| compound | space group | case | expt. | method | remark | result |
|---|---|---|---|---|---|---|
| Cd3Al2SiO8 | Cm | - | - | r2SCAN meta-GGA | - | hole mass (harmonic mean over directions) 3.972 m_e |
| AgLiS | Pnma | - | - | GGA-PBEsol | - | hole mass (harmonic mean over directions) 1.188 m_e |
| Ga6Al2NP7 | Pm | biaxial ε_∥ = -1.6%, (100) plane | - | GGA-PBE | - | hole mass (harmonic mean over directions) 0.237 m_e; energy relative to the unstrained cell 6.023 meV/atom; mean in-plane stress, positive in tension -2.979 GPa |
| ZrSi3C4 | P3m1 | - | - | GFN1-xTB (tight binding) | - | hole mass (harmonic mean over directions) 1.350 m_e |
| ScIn3N4 | Cm | - | - | r2SCAN meta-GGA | doubtful | hole mass (harmonic mean over directions) 0.393 m_e |
| TiPb2O6 | C222 | - | - | r2SCAN meta-GGA | doubtful | hole mass (harmonic mean over directions) 8.408 m_e |
| half-Heusler TiCoSb | - | - | hole mass = 0.59 m_e (half-Heusler C1b, single crystal, light holes, ARPES) | GGA-PBEsol | doubtful | hole mass (harmonic mean over directions) 0.759 m_e |
| Ga4Al2P3As3 | P3m1 | +1% [11-20] uniaxial strain, lateral dimensions fixed | - | r2SCAN meta-GGA | - | hole mass (harmonic mean over directions) 0.261 m_e; energy relative to the unstrained cell 0.949 meV/atom; uniaxial stress, positive in tension 1.507 GPa |
| GaAlInB5N8 | Pm | - | - | revPBE | - | hole mass (harmonic mean over directions) 1.008 m_e |
| CSi2O6 | C2 | - | - | GGA-PBE | - | hole mass (harmonic mean over directions) 2.745 m_e; shear modulus (Hill average) 63.53 GPa; Young's modulus (Hill average) 151.1 GPa; Poisson's ratio (Hill average) 0.189; longitudinal speed of sound in a polycrystal 7.661 km/s |
| MgPb4S3Se2 | Cm | sheared by +4.5% between the [001] and [010] axes | - | mBJ | - | hole mass (harmonic mean over directions) 0.279 m_e |
| demicheleite-(Br) (BiSBr) | - | - | - | rVV10 | doubtful | hole mass (harmonic mean over directions) 1.073 m_e |
| InBAlN3 | Cm | - | - | GGA-PBE | doubtful | hole mass (harmonic mean over directions) 1.212 m_e |
| ordered Mg0.75Zn0.25O | C2/m | - | - | vdW-DF-C09 | - | hole mass (harmonic mean over directions) 1.216 m_e |
| AlBNAs | P-6m2 | +1% biaxial strain in the (0001) plane, other dimensions held | - | PBE+D3(BJ) | - | hole mass (harmonic mean over directions) 1.035 m_e; energy relative to the unstrained cell 4.933 meV/atom; mean in-plane stress, positive in tension 5.151 GPa |
| ordered Hf0.5Zr0.5Cl4 | P2 | biaxially strained by +1.5% in the (001) plane, cell otherwise fixed | - | PBE+D3(BJ) | doubtful | hole mass (harmonic mean over directions) 2.237 m_e |